- Ti2NiSi (P4/mmm, no. 123): DFT (PBEsol) volume 13 Å³ per atom
- AsSBr (P-1, no. 2), pressurized to 2 GPa: rVV10 lowest optical phonon at the zone centre (negative if imaginary) 58.72 cm⁻¹
- 2H-ZnS: DFT (PBEsol) lowest optical phonon at the zone centre (negative if imaginary) 69.08 cm⁻¹, mean lattice thermal conductivity at 300 K 41.24 W/(m K), lattice thermal conductivity across the c axis at 300 K 41.22 W/(m K), lattice thermal conductivity along the c axis at 300 K 41.28 W/(m K), mean lattice thermal conductivity at 300 K with a single isotope of each element 46.98 W/(m K) [observed: ZnS (F-43m): thermal conductivity 27 W/(m K) (300 K); ZnS (sphalerite, F-43m): thermal conductivity 26.6 W/(m K); ZnS (wurtzite, P63mc): thermal conductivity 27 W/(m K) (in the basal plane)]
- AgAuCuZn (Pmmm, no. 47): HSE06 hybrid DFT computed band gap 0.0 eV